Computed values

crystal & symmetry & system & measured & method & result \\
\hline
SrYbSc2O5 & Cmcm, #63 & - & - & DFT (PBE) & ρ_calc 5.98 g/cm³; decomposition energy ΔEd (compound minus competing phases) 31 meV/atom; atomisation energy per atom 6.21 eV/atom; electronic density of states at the Fermi level N(EF) 0.38 per eV per atom \\
RbAg3S2 & C2/m, #12 & - & - & DFT (PBE) & ρ_calc 5.46 g/cm³; decomposition energy ΔEd (compound minus competing phases) 23 meV/atom; atomisation energy per atom 2.80 eV/atom \\
LiCrTcO4 & Imm2, #44 & - & - & HSE06 hybrid DFT & theoretical band gap Eg 3.05 eV \\
LaNi4Si4 & Cmcm, #63 & - & - & r2SCAN meta-GGA & volume 14.2 A^3/atom \\
ordered CsSn0.5Ge0.5Br3 & Pm, #6 & - & CsSn0.5Ge0.5Br3 (alloy, Pm-3m): band gap = 1.9 eV (diffuse reflectance) & r²SCAN+rVV10 & theoretical band gap Eg 0.73 eV \\
Fe2VO5 & C2/c, #15 & - & - & r²SCAN+U & site magnetic moment (max.) 3.96 μ_B; saturation magnetization 0.00 T; magnetic energy difference ΔE = E_other − EFM (lowest-energy other order) -71 meV per magnetic atom \\
KFeBr3 & Pnma, #62 & - & - & r2SCAN meta-GGA & ρ_calc 3.99 g/cm³; decomposition energy ΔEd (compound minus competing phases) -11 meV/atom; atomisation energy per atom 3.14 eV/atom \\
KSrCeBiO6 & F-43m, #216 & - & - & DD-r²SCANH with spin-orbit coupling & bandgap difference (lowest direct − fundamental, DD-r2SCANH) 0.05 eV \\
IrSbP & P21212, #18 & - & - & r²SCAN+rVV10 & theoretical band gap Eg 0.41 eV \\
MgIn2Se4 & Fd-3m, #227 & gap: G0W0, wavelength: 589, thickness: 500 & - & G0W0 from r²SCAN & theoretical G0W0 band gap to which the spectrum is shifted 2.08 eV \\
Y4Zr3O12 & P1, #1 & - & - & r2SCAN meta-GGA & ρ_calc 5.45 g/cm³; decomposition energy ΔEd (compound minus competing phases) 31 meV/atom; atomisation energy per atom 7.37 eV/atom \\
AgRhF4 & P-421m & - & - & r²SCAN+rVV10 & formation energy from the elements -1.50 eV/atom \\
CaMg3Cd2P4 & P-3m1 & - & - & HSE06 hybrid DFT & theoretical smallest direct band-gap energy Eg,dir 2.00 eV \\
LiNi3B & Pm-3m, #221 & - & - & r2SCAN meta-GGA & formation energy from the elements -0.10 eV/atom \\
K4CuInTe4 & I222, #23 & - & - & r²SCAN+rVV10 & volume 35.8 A^3/atom \\
Fe6Zn2CN & Amm2, #38 & - & - & r2SCAN meta-GGA & site magnetic moment (max.) 2.48 μ_B; saturation magnetization 0.00 T; Fermi-level spin polarization magnitude 0.0 %; magnetic energy difference ΔE = E_other − EFM (lowest-energy other order) -57 meV per magnetic atom \\